First-principles data

Task: estimate the HSE06+BSE result for tetragonal Y₂O₂BrI (space group P4mm) ([110], [001] shear strain component = +6.75%).
Answer: n_BSE(589 nm) 2.279

Q: What does HSE06+BSE give for orthorhombic Al₂GaN₃ (space group Imm2)?
A: The n_BSE(589 nm) is 2.326.
Measurements on Al2GaN3 (alloy, P63mc) find a refractive index of 2.174 (film, in the basal plane, prism coupling at 632.8 nm).

Task: estimate the HSE06+BSE result for MgZnO2 (space group P-3m1) (at 5 GPa).
Answer: n_BSE(589 nm) 1.938

Task: estimate the HSE06+BSE result for trigonal Na₂CsI₃ (space group P-3m1).
Answer: n_BSE(589 nm) 2.034